Calculated properties

With SCAN+rVV10, we obtain for cubic SrTiO3 (Pm-3m) a calculated smallest direct gap of 2.672 eV. Experimentally, it has a smallest direct gap of 3.75 eV (cubic perovskite).
Calculations on Cs2MgGeTe4 (I-42m) with SCAN yield a calculated smallest direct gap of 1.468 eV.
With HSE06 hybrid DFT, we obtain for Zr2Pt2GaBi (I-42d) a calculated smallest direct gap of 1.252 eV.
Calculations on 2H-MoTe2 (uniaxial strain ∥ [11-20]: +2%) with HSE06 hybrid DFT yield a calculated smallest direct gap of 1.337 eV. Experiment gives unstrained MoTe2 (P63/mmc) a smallest direct gap of 1.06 eV (spectroscopic ellipsometry).
With DFT (PBEsol), we obtain for AlAs (P42/mnm) a calculated smallest direct gap of 1.547 eV. In the lab, AlAs (F-43m) shows a smallest direct gap of 3.1 eV.
Calculations on Sc6AlN7 (R-3) with HSE06 hybrid DFT yield a calculated smallest direct gap of 2.417 eV.
Calculations on CuGaSSe (I212121) (fixed CuInSSe cell) with HSE06 hybrid DFT yield a calculated smallest direct gap of 1.219 eV. In experiments on unstrained CuGaSSe (I-42d), the optical gap is 1.92 eV (absorption).
Calculations on ScKTe2 (P-3m1) (fixed ScAgTe2 cell) with evGW@r²SCAN yield a calculated smallest direct gap of 2.718 eV.